* kyanite (Al2SiO5) (P-1, triclinic), +1.5% [010] uniaxial strain: evGW0@r²SCAN computed direct gap Eg,dir 9.097 eV; vs measured: unstrained Al2SiO5 (kyanite, P-1): band gap 9.4 eV (300 K, normal-incidence specular reflectance)
* cubic LaPd2 (Fd-3m, cubic): HSE06 E_form -0.93 eV/atom
* hexagonal Sb3Se3O (P63/m, hexagonal): r2SCAN cell volume per atom 26.6 Å^3/atom
* monoclinic C7H4BrNS (P21, monoclinic), under an applied pressure of 1.5 GPa: evGW0@r²SCAN computed energy gap 4.53 eV
* cubic CdNi3O4 (Pm-3n, cubic): r2SCAN E_form -1.06 eV/atom
* monoclinic W2ReSSe5 (Cm, monoclinic), +3% equibiaxial strain in (001): mBEEF density of states within about 0.2 eV of the Fermi energy 0.547 states/eV per atom
* Sc3O (P63/mcm): HSE06 cell volume per atom 18.3 Å^3/atom
* cubic Ba2YNbO6 (Fm-3m, cubic): HSE06@PBE computed energy gap 4.91 eV; vs measured: band gap 3.8 eV (powder, diffuse reflectance)
* tetragonal HfTa7 (P4/mmm, tetragonal): MACE-MPA-0 (machine-learned potential) cell volume per atom 18.7 Å^3/atom
* rhombohedral TiMoSi6C8 (R3m, rhombohedral), under an applied pressure of 20 GPa: OFR2 density of states within about 0.4 eV of the Fermi energy 0.138 states/eV per atom
* trigonal RhSn4 (P3121, trigonal), under an applied pressure of 2 GPa: LDA density of states within about 0.4 eV of the Fermi energy 0.322 states/eV per atom
* orthorhombic Ca8BiSbTe4Br2 (C222, orthorhombic): PBEsol cell volume per atom 30.8 Å^3/atom
* MgTaAu6 (P4/mmm), -1.2% biaxial strain in the (100) plane: HSE06 density of states within about 0.2 eV of the Fermi energy 0.430 states/eV per atom, strain energy Es -0.048 meV per atom, average of the two in-plane principal stresses (tension taken as positive) -0.251 GPa
* CsH (Pm-3m), +1% biaxial strain in the (111) plane: r2SCAN mh* (harmonic average over directions) 0.513 mₑ, strain energy Es 0.316 meV per atom, average of the two in-plane principal stresses (tension taken as positive) 0.220 GPa
* rhombohedral B2AsBi (R3m, rhombohedral): RPA@r²SCAN E_form 0.39 eV/atom
* triclinic C40H42 (P-1, triclinic): rVV10 electron band mass 3.38 mₑ
* cubic SiF4 (I-43m, cubic): vdW-DF3-opt2 compression modulus 10 GPa
* tetragonal Sr2Pd3ZnGa4 (P-4m2, tetragonal): PET-OMat-S (machine-learned potential) E_form -0.62 eV/atom
* cubic RhMn (Pm-3m, cubic): SevenNet-l3i5 (machine-learned potential) G_Hill 70.65 GPa, E_Hill 188.4 GPa, elastic stiffness coefficient c11 257.9 GPa, elastic stiffness coefficient c12 154.5 GPa, elastic stiffness coefficient c44 87.07 GPa, Hill-averaged Poisson ratio 0.334
* EuZnSbF (P4/nmm): PBEsol cell volume per atom 20.3 Å^3/atom
* rhombohedral Pd3In4 (R-3m, rhombohedral): PBEsol density of states within about 0.2 eV of the Fermi energy 0.417 states/eV per atom
* trigonal Rh3CuAl2 (P3m1, trigonal): mBEEF density of states within about 0.2 eV of the Fermi energy 0.472 states/eV per atom
* tetragonal ZrNbSi2Sb2 (P4mm, tetragonal): PET-OMAD-S (machine-learned potential) G_Hill 85.13 GPa, E_Hill 207.1 GPa, elastic stiffness coefficient c11 198.4 GPa, elastic stiffness coefficient c12 83.65 GPa, elastic stiffness coefficient c13 76.03 GPa, elastic stiffness coefficient c33 227.1 GPa
* orthorhombic CS2 (Cmce, orthorhombic), under an applied pressure of 0.5 GPa: PBEsol+D3 electron band mass 1.18 mₑ